Calculated properties

YInO3 in P63cm, W substituting for In, 1 in 6; SCAN0 (remark: doubtful); calculated largest Eg near the Fermi energy: 1.876 eV; vs experiment: undoped YInO3 (P63cm): band gap = 3.8 eV (powder, diffuse reflectance edge)